Sb2Se2Te [R-3m, rhombohedral]
functional: rev-vdW-DF2
volume: 29 Å³/atom
lab value: Sb2Se2Te (R3m): volume 28.79 Å³/atom (diffraction)

MoS2Se2W [P-6m2, hexagonal]
functional: GFN1-xTB (tight binding)
remark: doubtful: it relaxed to a cell whose proportions differ from the given one's by over 8%
volume: 18 Å³/atom

phosphorus pentafluoride (PF5) [I4/m, tetragonal]
functional: PBE+D3(BJ)
volume: 13 Å³/atom

thortveitite-type indium germanate [C2/m, monoclinic], external pressure of 3 GPa
functional: PET-MAD-S 1.6+D3(BJ) (machine-learned potential)
volume: 13 Å³/atom
lab value: In2Ge2O7 (C2/m) at ambient pressure: volume 12.73 Å³/atom (300 K, diffraction)